Calculated properties

compound & symmetry & case & theory & remark & result & experimental value \\
\hline
tetragonal Pu$_4$SO$_3$F$_4$ & I-42m & - & GGA-PBEsol & doubtful & theoretical band gap E$_g$ 0.00 eV & - \\
RuPdGa2 & P4/mmm & (110) surface, 10.8 Å film & HSE06 hybrid DFT & - & work function Φ 4.78 eV & - \\
monoclinic Sr$_4$CdInSnSi & Cm & - & r2SCAN meta-GGA & - & formation energy referenced to the Pmm2 phases of Sr$_4$CdInSi$_2$ and Sr$_4$CdInSn$_2$ 6.185 meV per atom & - \\
tetragonal USiS & P4/nmm & (100) slab, 7.4 Å thick layer & GGA-PBEsol & - & specific surface energy 1.64 J/m2 & - \\
FeGe3 & P-1 & - & MACE-MPA-0 (machine-learned potential) & - & enthalpy of formation 0.06 eV atom⁻¹ & - \\
monoclinic Sc$_4$SbTe$_3$ & C2/m & Se substitutional on Te (site 1 of 2), 1 out of 18 & HSE06 hybrid DFT & - & substitutional energy -0.72 eV & - \\
orthorhombic Cu$_2$O$_3$ & Fdd2 & Zn substitutional on Cu, 1 out of 12 & HSE06 hybrid DFT & - & theoretical largest gap near E$_F$ 1.358 eV; theoretical HOMO-LUMO energy gap ΔE$_{HL}$ 1.358 eV; total spin magnetic moment of the cell 1 Bohr magnetons; maximum atom-resolved spin moment 0.682 Bohr magnetons & - \\
orthorhombic FeB$_4$ & Pnnm & - & HSE06 hybrid DFT & - & volume 7.0 Å3/atom & volume 7.28 Å³/atom (diffraction) \\
orthorhombic Co$_3$IrAl$_2$Ga$_2$ & Pmmm & - & HSE06 hybrid DFT & - & theoretical band gap E$_g$ 0.00 eV & - \\
cubic AgInBi & F-43m & (110) slab, 7.2 Å thick layer & r2SCAN meta-GGA & - & ⟨d$_{NN}$⟩ 2.894 Å; vertical distance between the film's topmost and bottommost nuclei 5.158 Å; smallest interatomic separation 2.795 Å & - \\
orthorhombic Ca$_2$Sb$_2$O$_7$ & Imma & Sn substitutional on Sb (site 1 of 2), 1 out of 8 & GGA-PBEsol & - & total spin magnetic moment of the cell 1 Bohr magnetons; maximum atom-resolved spin moment 0.170 Bohr magnetons & - \\
cubic Cu$_5$Sn & F-43m & Zn substitutional on Sn, 1 out of 4 & r2SCAN meta-GGA & - & D(E) averaged from about 0.4 eV below to about 0.4 eV above E$_F$ 0.369 states/eV per atom & - \\
triclinic SnGe$_3$Se$_4$S$_4$ & P1 & - & DFT-LDA & - & conduction-band effective mass 0.60 m_0 & - \\
monoclinic ordered LaTe$_{0.75}$S$_{1.25}$ & P2 & - & GGA-PBEsol & - & volume 25.3 Å3/atom & - \\
tetragonal BeCu$_2$Cl$_4$ & I-42m & - & PBEsol+U & - & reciprocal of the direction-averaged inverse hole effective mass 1.248 m_0 & - \\
MoO$_2$Cl$_2$ & - & F substitutional on O (site 2 of 2) in a sheet, 1 out of 8 & N12 & - & ionisation energy 6.23 eV & - \\
orthorhombic Ca$_5$Ag$_3$ & Fmmm & - & r2SCAN meta-GGA & - & D(E) averaged from about 0.4 eV below to about 0.4 eV above E$_F$ 0.650 states/eV per atom & - \\
rhombohedral MgZn$_4$S$_3$Te$_2$ & R3m & (11-20) slab, 8.0 Å thick layer & OFR2 & doubtful: it includes the strain energy of another functional's geometry & specific surface energy 0.25 J/m2 & - \\
orthorhombic MoReSe$_4$ & Pmmn & 2D sheet, 4-layer & r2SCAN+D3(BJ) & - & D(E) averaged from about 0.2 eV below to about 0.2 eV above E$_F$ 0.457 states/eV per atom & - \\
Th3P4-type Zr$_3$N$_4$ & - & Fe substitutional on Zr, 1 out of 12 & AM05 & - & total spin magnetic moment of the cell 4.07 Bohr magnetons; maximum atom-resolved spin moment 3.003 Bohr magnetons & - \\
tetragonal Fe$_3$Pt$_2$Pd & P4/mmm & - & PET-OMat-S (machine-learned potential) & - & lowest zone-center optical phonon frequency (negative if imaginary) 79.99 cm⁻¹ & - \\
tetragonal Rb$_4$IrO$_4$ & I4/m & (100) slab, 8.2 Å thick layer & DFT-LDA & not the ground state & conduction band minimum below the vacuum level 1.06 eV & - \\
WAs & Cmcm & - & HSE06 hybrid DFT & - & theoretical band gap E$_g$ 0.00 eV & - \\
orthorhombic GaAl$_5$PAs$_5$ & Pmm2 & Sb substitutional on P, 1 out of 4 & r2SCAN+rVV10 & - & substitutional energy 0.98 eV & - \\
Ga5Al2As6Sb & R3m & neutral Ga vacancy (site 5 of 5), 42-atom cell, from the pure elements & GGA-PBEsol & doubtful: it relaxed to a cell whose proportions differ from the given one's by over 8% & ΔE$_f$ 3.14 eV & - \\
Y2Ir4GeSi3 & P-4m2 & neutral Ge-on-Ir antisite (site 2 of 3), 30-atom cell, from the pure elements & r2SCAN meta-GGA & - & ΔE$_f$ 2.57 eV & - \\
CsCl-type GdCu & - & (110) slab, 14.6 Å thick layer & HSEsol & - & theoretical band gap E$_g$ 0.00 eV & - \\
FePt4 & I4/m & - & r2SCAN+rVV10 & - & enthalpy of formation -0.18 eV atom⁻¹ & - \\
FrNaH2 & P4/nmm & (100) surface, 18.0 Å film & HSE06 hybrid DFT & - & conduction band minimum below the vacuum level 0.84 eV & - \\
Pt3Ni5GeSi3 & Pm & neutral O interstitial, 24-atom cell & r2SCAN meta-GGA & - & maximum change in position of a host atom 0.489 Å & - \\
Y5AuTe4 & I4/m & - & rMS-RPBEl & doubtful: it includes the strain energy of another functional's geometry & enthalpy of formation -1.31 eV atom⁻¹ & - \\
trigonal RhPCl$_2$ & P3m1 & - & r2SCAN+rVV10 & - & enthalpy of formation -0.98 eV atom⁻¹ & - \\